Computed values

## W2S3Te, V substituting for W (next to 5 S and 1 Te) in a sheet, 1 in 12
DFT (LDA) results
remark: doubtful: the moment doesn't fit the electron count, so bands are partly filled on this k-mesh
total magnetization of the cell: 0.805 μB
largest atomic spin magnetic moment: 0.281 μB

## ScRh$_{3}$C (scandium rhodium carbide) (Pm-3m), neutral Rh$_{\mathrm{Sc}}$ defect, relative to the pure elements, supercell of 35 atoms
MACE-MPA-0 (machine-learned potential) results
formation enthalpy: 4.2 eV

## AgGaS$_{2}$ (silver gallium sulfide) (Pna2$_{1}$), (010) facet, 11.9 Å slab
DFT-HSE06 results
calculated E$_{gap}$: 2.7 eV
experimental value: AgGaS2 (Pna21): band gap 2.7 eV (nanostructure, 295 K, optical absorption)

## NiV$_{2}$Se$_{6}$ (nickel vanadium selenide) (C2/m), atomically thin sheet, 2L
r2SCAN+D3(BJ) results
cleavage energy: 0.5 J/m^2

## MgCd3Hg2S6 (Cm), Ga substituting for Hg (site 1 of 2), 1 in 6
vdW-DF3-opt2 results
calculated largest E$_{g}$ near the Fermi energy: 0.604 eV
calculated E$_{LUMO}$ − E$_{HOMO}$: 0.000 eV

## BaAlP2O8 (P-3m1), Te substituting for P, 25% Te
DFT-r2SCAN results
a-axis lattice constant: 5.045 Å
unit-cell parameter c: 7.507 Å
average distance from the impurity site to the 4 nearest atoms: 1.811 Å
ΔV$_{atom}$/V$_{atom}$: 2.005 %

## Zr$_{2}$IrP (zirconium iridium phosphide) (P2$_{1}$/m), (010) facet, 5.7 Å slab
r2SCAN+rVV10 results
remark: doubtful: it includes the strain energy of another functional's geometry
E$_{surf}$: 2.2 J/m^2

## ZrMoSe$_{3}$Te (P3m1), S$_{\mathrm{Se}}$ defect (site 3 of 3), 1 of 12 replaced
r2SCAN+rVV10 results
DOS within ~0.4 eV of E$_{F}$: 0.374 states/eV per atom

## Ag4Cu, (001) film, about 11 Å thick ({103} on the underlying tetragonal axes)
DFT-PBEsol results
a-axis lattice constant: 2.875 Å
lattice constant b: 9.498 Å
average nearest-neighbor distance ⟨d$_{NN}$⟩: 2.667 Å
thickness excluding van der Waals radii: 10.04 Å

## Ru2Ge3 (P-4c2)
DFT-r2SCAN results
a-axis lattice constant: 5.736 Å
unit-cell parameter c: 9.278 Å
experimental value: a = 5.709 Å (tetragonal Ru2Si3 type, x-ray diffraction)

## chalcopyrite ZnSiSb$_{2}$, (110) facet, 10.7 Å slab
DFT-r2SCAN results
calculated minimum direct energy gap: 0.750 eV

## Au2AgZn4 (R-3m), (0001) surface, 13.8 Å film
DFT-r2SCAN results
remark: doubtful
vacuum work function: 4.2 eV